DFT results

PBEsol+U run on zinc telluride in P4_2/mnm finished: average volume per atom = 29.1 Å³ per atom [measured: ZnTe (F-43m): volume = 28.22 Å³/atom (diffraction)]
HSE06 run on CoRu in P-3m1 (remark: doubtful) finished: average volume per atom = 13.3 Å³ per atom
r²SCAN run on AuPbBi in F-43m finished: average volume per atom = 28.7 Å³ per atom
PBEsol run on ordered In0.5Al0.5Sb0.25As0.75 in Cmmm finished: average volume per atom = 21.7 Å³ per atom
PBE+U run on EuTmCuS3 in Cmcm (remark: 4f levels left out) finished: theoretical band gap on the k-point mesh, which may exceed the true gap (0 if below 0.1 eV) = 1.08 eV
HSE06 run on CuPbF6 in P-3 (remark: doubtful) finished: largest on-site spin moment = 1.194 μB
GW (G0W0 from PBE) run on ordered Sn0.5Ge0.5O2 in Cmmm finished: theoretical minimum direct band gap = 2.565 eV
LDA run on SrSbO3 in C2/m finished: Debye temperature derived from elastic moduli = 380.2 K
r²SCAN run on TaTiSi3C5 in Cm, +2% uniaxial deformation along [001], cell otherwise fixed finished: electronic DOS in a window of about ±0.2 eV centered on the Fermi energy = 0.157 states/eV per atom, total energy per atom referenced to zero strain = 5.787 meV/atom, σ (uniaxial, tension positive) = 8.025 GPa
BEEF-vdW run on RaNiCl6 in R-3m finished: shear modulus (VRH average) = 6.36 GPa, aggregate Young's modulus Y (VRH) = 16.93 GPa, elastic modulus C11 = 19.45 GPa, elastic modulus C12 = 10.58 GPa, elastic modulus C13 = 12.32 GPa
SevenNet-0 (machine-learned potential) run on NbRuMo4 in Cmmm finished: bulk modulus K = 243 GPa
SevenNet-0 (machine-learned potential) run on CsNa2Sb in R3m finished: bulk modulus K = 11 GPa